Calculated properties

Ti<sub>2</sub>ZrHfSi<sub>4</sub> (Pm, no. 6) by r2SCAN → average DOS within approximately ±0.2 eV of the Fermi level 0.249 states/eV per atom
MnTe (Cmcm), +3% biaxial strain in the (001) plane by PBEsol → cell volume per atom 21.9 Å³ per atom [measured: unstrained MnTe (P63/mmc): volume = 25.20 Å³/atom (diffraction)]
tetragonal rutile tin dioxide by HSE06@PBE → theoretical band gap 2.38 eV [measured: band gap = 3.6 eV (bulk)]
ZnSnN<sub>2</sub> (zinc tin nitride) (R3m, no. 160), +1% biaxial strain parallel to (0001) by r2SCAN → strain energy 2.619 meV atom⁻¹, direction-averaged in-plane stress σ<sub>ip</sub> (positive for tension) 3.213 GPa